Computed values

* B2 RuGa [Pm-3m]: r²SCAN+D4 volume 13.4 Å³ per atom [measured: volume = 13.64 Å³/atom (diffraction)]
* Mo5Ge3 [P63/mcm]: AM05 volume 14.9 Å³ per atom